First-principles data

Rb2CdZnF6 in Fm-3m by PBEsol → polycrystalline P-wave velocity 4.689 km s⁻¹, transverse sound velocity v_t of the polycrystalline aggregate 2.439 km s⁻¹, Debye temperature from elastic wave velocities 326.8 K
Ga4AlAs5 in I-4m2, no. 119 by r2SCAN+D3(BJ) → theoretical lowest direct bandgap 1.144 eV [experiment: Al0.2Ga0.8As (alloy, F-43m): band gap 1.76 eV (film, low temperature, -400 mV bias, photocurrent onset)]
SnGe7 in I-42m, no. 121 by HSE06 (remark: doubtful) → theoretical band gap 0.3 eV [experiment: SnGe7 (alloy, Fd-3m): band gap 0.49 eV (film, 4 K, photoluminescence peak)]
Y2Se3 in C2/m, no. 12, under biaxial strain of -1.5% in the (001) plane by r2SCAN (remark: without LO-TO splitting) → highest-frequency Γ mode without LO–TO splitting 230 cm⁻¹
AgLaPt in P4/nmm by HSE06 (remark: doubtful: it includes the strain energy of another functional's geometry) → formation energy per atom -0.9 eV per atom
VRe in Pm-3m, no. 221 by PBEsol (remark: without LO-TO splitting) → highest-frequency Γ mode without LO–TO splitting 225 cm⁻¹
Sr2LaNbO6 in I4/m, no. 87 by HSE06 → theoretical lowest direct bandgap 4.883 eV, structural energy difference relative to the R-3 form 25.71 meV/atom
BaMgAg2V2O8 in P-3, no. 147, +1.5% [1-100] uniaxial strain by r2SCAN (remark: without LO-TO splitting) → highest-frequency Γ mode without LO–TO splitting 878 cm⁻¹
WZnAl2 in I-4m2, no. 119, under biaxial strain of +2% in the (001) plane, other dimensions fixed by HSE06 → energy relative to the unstrained structure 14.18 meV/atom, mean biaxial stress (tension positive) 7.412 GPa
Zr4TiGa in P4/mmm, no. 123 by HSE06 → density of states within about 0.2 eV of the Fermi energy 0.836 states/eV per atom
ZrHf2S2Se4 in P3m1, no. 156 by MS2 (remark: doubtful: it includes the strain energy of another functional's geometry) → formation energy per atom -1.5 eV per atom
Mg2TiO4 in Imma, no. 74 by HSE06 → theoretical band gap 5.2 eV